## ZrTi$_{5}$N$_{6}$ [P4/mmm]
PBEsol results
formation enthalpy: -1.88 eV/atom

## In$_{2}$Al$_{2}$AsBi$_{3}$ [P-4m2]
PBEsol results
volume: 32.2 A^3/atom

## Ba$_{4}$Sn$_{2}$SeS$_{7}$ [P1]
PBEsol results
remark: doubtful: the cells may differ in a second way, such as a distortion that only some of them made, so their differences needn't come from the stated change
computed minimum direct band gap: 1.941 eV

## CuInSTe [I212121]
r2SCAN results
volume: 25.5 A^3/atom

## Ag2O3 [Fdd2]
vdW-DF2 results
volume: 14.0 A^3/atom
observed: volume = 12.36 Å³/atom (diffraction)

## Ta2W2Re [I4mm]
r2SCAN results
DOS near E$_{F}$ (about ±0.2 eV): 0.331 states/eV per atom

## CaBi2O6 [P-31m]
r2SCAN results
second-order elastic constant C$_{13}$: 54.43 GPa
second-order elastic constant C$_{33}$: 90.34 GPa
second-order elastic constant C$_{44}$: 42.80 GPa
Poisson's ratio (Hill): 0.294
longitudinal wave velocity of the polycrystalline aggregate: 4.650 km s⁻¹
speed of sound (shear waves, polycrystal): 2.513 km s⁻¹

## Ge$_{6}$MoWCo$_{4}$ [I4/mmm]
AM05 results
remark: doubtful: it includes the strain energy of another functional's geometry
formation enthalpy: -0.01 eV/atom

## Cd$_{2}$HgSe$_{3}$ [Cc], under biaxial strain of +1.5% in the (001) plane, other dimensions fixed
PBEsol results
E(ε) − E(0): 4.467 meV per atom
mean biaxial stress (tension positive): 1.644 GPa

## LuCuGa [P6$_{3}$/mmc]
LDA results
DOS near E$_{F}$ (about ±0.2 eV): 0.533 states/eV per atom

## In$_{4}$Al$_{2}$P$_{3}$Sb$_{3}$ [P3m1], uniaxial strain ε = -1.6% along [11-20]
MACE-MPA-0 (machine-learned potential) results
volume: 28.9 A^3/atom

## TiRhNi$_{2}$ [P4/mmm]
SOGGA11 results
net spin moment: 0.10 μ_B/atom

## Li$_{2}$YBiTe$_{4}$ [P2/m]
AM05 results
hole conductivity effective mass (directional harmonic mean): 0.265 m₀

## WMo$_{2}$O$_{8}$ [P-3m1]
TASK results
DOS near E$_{F}$ (about ±0.4 eV): 0.260 states/eV per atom

## Be$_{3}$MgTe$_{4}$ [P-43m]
SCAN0 results
computed band-gap energy: 3.60 eV

## Mg$_{2}$SSe [R-3m], under biaxial strain of +1% in the (0001) plane, other dimensions fixed
RS-DDH results
computed minimum direct band gap: 3.827 eV

## Ca$_{2}$SeH$_{2}$ [I4/mmm]
PBEsol results
lowest zone-center optical phonon frequency (negative if imaginary): 121.4 cm^-1
relative permittivity ε$_{r}$ (electronic contribution, averaged over directions): 5.778
long-wavelength index of refraction (isotropic average): 2.404
double refraction (n$_{e}$ − n$_{o}$): 0.029

## Cd$_{4}$SSe$_{2}$Te [Amm2]
r2SCAN results
formation enthalpy: -0.70 eV/atom

## SrPbS$_{2}$ [P4/mmm]
PBEsol results
remark: doubtful
relative permittivity ε$_{r}$ (electronic contribution, averaged over directions): 10.81
long-wavelength index of refraction (isotropic average): 3.287

## Sc6Al2CN [Fm-3m]
MS1 results
volume: 18.0 A^3/atom

## LiScI4 [P2/m]
rVV10 results
volume: 34.3 A^3/atom

## Mn$_{4}$Fe$_{3}$Ni [Fmm2]
r2SCAN results
computed band-gap energy: 0.00 eV

## MoPt$_{2}$Au$_{2}$ [P-3m1], uniaxial strain ε = -1% along [1-100]
HISS results
volume: 15.9 A^3/atom

## SrPt$_{2}$Au$_{3}$ [P6/mmm]
HSE06 results
formation enthalpy: -0.47 eV/atom